DFT results

BaGe2O5 [Cmce] was studied in hybrid DFT (HSE06), where its calculated smallest direct gap equals 3.91 eV and its calculated fundamental gap including spin–orbit effects equals 3.91 eV.

Within hybrid DFT (HSE06), Mg6Th4Na2CsP6N4F [I4/mmm] is found to have a calculated smallest direct gap of 1.99 eV.

CuCaBaH5 [Ama2] was studied in hybrid DFT (HSE06), where its calculated smallest direct gap equals 3.18 eV and its calculated fundamental gap including spin–orbit effects equals 3.03 eV.

Measurements on CuSr2O3 (Immm) find a band gap of 1.5 eV (single-chain cuprate). Within r²SCAN+U, CuSr2O3 [Immm] is found to have a calculated smallest direct gap of 1.84 eV.

Ta3Ti2HfYN10 [Amm2] was studied in DFT (r2SCAN), where its calculated smallest direct gap equals 1.66 eV.

InSbO2F4 [P21/c] was studied in hybrid DFT (HSE06), where its calculated smallest direct gap equals 3.14 eV and its calculated fundamental gap including spin–orbit effects equals 3.12 eV.

Within r²SCAN+rVV10, ReVZnO7 [P-3] is found to have a calculated smallest direct gap of 2.55 eV.

Within hybrid DFT (HSE06), TlCa2V3O10 [P21/m] is found to have a calculated smallest direct gap of 4.15 eV, a mass per unit volume of 3.91 g/cm³ and an energy above the lowest-energy combination of other phases of -13 meV per atom.

Within hybrid DFT (HSE06), BiSbSiO5 [P21] is found to have a calculated smallest direct gap of 4.93 eV and a calculated fundamental gap including spin–orbit effects of 4.33 eV.

Ag3Al5S9 [P21] was studied in hybrid DFT (HSE06), where its calculated smallest direct gap equals 3.04 eV.

TlGeCl3 [P212121] was studied in hybrid DFT (HSE06), where its calculated smallest direct gap equals 4.33 eV.

In the lab, Ti3La4O12 (R-3) shows a band gap of 3.95 eV (powder, diffuse reflectance onset). Ti3La4O12 [P21/c] was studied in r²SCANh, where its calculated smallest direct gap equals 4.24 eV, its mass per unit volume equals 5.95 g/cm³ and its energy above the lowest-energy combination of other phases equals 52 meV per atom.

Within hybrid DFT (HSE06), ordered W0.5Mo0.5Te2 [Pmc21] is found to have a calculated smallest direct gap of 1.26 eV and a calculated fundamental gap including spin–orbit effects of 0.98 eV.

Within hybrid DFT (HSE06), Sn2Zn2MgLiNaS8 [P-4] is found to have a calculated smallest direct gap of 2.74 eV and a calculated fundamental gap including spin–orbit effects of 2.72 eV.

Sc2Cu2Sr2BaO5Se2 [I4/mmm] was studied in hybrid DFT (HSE06), where its calculated smallest direct gap equals 2.84 eV and its calculated fundamental gap including spin–orbit effects equals 2.76 eV.

Within hybrid DFT (HSE06), BeZn2MgTe4 [I-4] is found to have a calculated smallest direct gap of 2.84 eV.

PdGeS [Pca21] was studied in hybrid DFT (HSE06), where its calculated smallest direct gap equals 0.91 eV and its calculated fundamental gap including spin–orbit effects equals 0.46 eV.

VSr2O4I [Pbcm] was studied in hybrid DFT (HSE06), where its calculated smallest direct gap equals 4.05 eV and its calculated fundamental gap including spin–orbit effects equals 3.88 eV.

Within hybrid DFT (HSE06), Ce2Sr6O9 [C2/m] is found to have a calculated smallest direct gap of 1.89 eV.

Zn3O2F2 [F-43m] was studied in hybrid DFT (HSE06), where its calculated smallest direct gap equals 2.42 eV, its mass per unit volume equals 5.41 g/cm³ and its energy above the lowest-energy combination of other phases equals 170 meV per atom.

Experiment gives Al2O3 (α, R-3c) a band gap of 8.7 eV (single crystal). Al2O3 [Pna21] was studied in hybrid DFT (HSE06), where its calculated smallest direct gap equals 7.00 eV.

AgS2 [P21/c] was studied in hybrid DFT (HSE06), where its calculated smallest direct gap equals 1.90 eV and its calculated fundamental gap including spin–orbit effects equals 1.70 eV.

AcNaN2H2 [C2/m] was studied in PBE0, where its calculated smallest direct gap equals 3.77 eV, its mass per unit volume equals 5.72 g/cm³ and its energy above the lowest-energy combination of other phases equals -25 meV per atom.

Measurements on MoNiO4 (C2/m) find a smallest direct gap of 2.99 eV (single crystal, 295 K, optical absorption) and an optical gap of 2.81 eV (powder, UV-Vis diffuse reflectance). α-MoNiO4 was studied in r²SCAN+U+rVV10, where its calculated smallest direct gap equals 3.15 eV and its calculated fundamental gap including spin–orbit effects equals 3.09 eV.